Simulation summary

AgInTe2 (space group I-42d), neutral Te vacancy, 32-atom cell; PBE0; computed maximum bandgap in the neighbourhood of the Fermi energy: 1.883 eV; computed electronic gap between occupied and empty levels: 1.883 eV; vs lab value: undoped AgInTe2 (chalcopyrite, I-42d): band gap 0.96 eV
GaAl2N3 (space group P63mc, hexagonal), Si substitutional on Ga, 25% Si-doped; HSE06 hybrid DFT (remark: doubtful); computed maximum bandgap in the neighbourhood of the Fermi energy: 2.636 eV; total magnetization of the cell: 0.185 μB; largest local spin magnetic moment μ_spin: 0.041 μB; vs lab value: GaAl2N3 (alloy, P63mc): band gap 4.87 eV (film, optical transmittance and reflectance)
GaAlO3 (space group R-3); DFT (PBEsol); computed maximum bandgap in the neighbourhood of the Fermi energy: 4.032 eV; computed electronic gap between occupied and empty levels: 4.032 eV; vs lab value: GaAlO3 (alloy, R-3c): band gap 6.45 eV (film, XPS energy-loss onset)
Ga2AlN3 (space group P3m1, trigonal), neutral N self-interstitial, cell size N_atoms = 36; HSE06@PBE (remark: doubtful); computed maximum bandgap in the neighbourhood of the Fermi energy: 1.964 eV; vs lab value: Ga2AlN3 (alloy, P63mc): band gap 4.09 eV (film, photoluminescence peak)
IGZO (InGaZnO4) (space group R3m, rhombohedral), Sn substitutional on Ga, 1 out of 4; DFT (PBEsol); computed maximum bandgap in the neighbourhood of the Fermi energy: 0.767 eV; computed electronic gap between occupied and empty levels: 0.000 eV; vs lab value: undoped InGaZnO4 (phase not stated): band gap 3.4 eV
double perovskite strontium nickel molybdate (space group I4/m, tetragonal), Fe substitutional on Ni, 1 out of 4; B3LYP (remark: doubtful: the run may have ended in a false, metastable or unconverged electronic or spin state); computed maximum bandgap in the neighbourhood of the Fermi energy: 2.502 eV; computed electronic gap between occupied and empty levels: 2.502 eV; total magnetization of the cell: 6 μB; largest local spin magnetic moment μ_spin: 1.689 μB; vs lab value: Sr2NiMoO6 (I4/m): band gap 2.1 eV (nanostructure, optical absorption)
SnGe2N4 (space group P21/m), Al substituting for Ge (site 2 of 2), 1 in 8; mBJ; computed maximum bandgap in the neighbourhood of the Fermi energy: 1.232 eV; computed electronic gap between occupied and empty levels: 0.310 eV
CdInAlO4 (space group R3m, rhombohedral), neutral In-on-Cd antisite defect, cell size N_atoms = 28; DFT-LDA; computed maximum bandgap in the neighbourhood of the Fermi energy: 0.752 eV; computed electronic gap between occupied and empty levels: 0.000 eV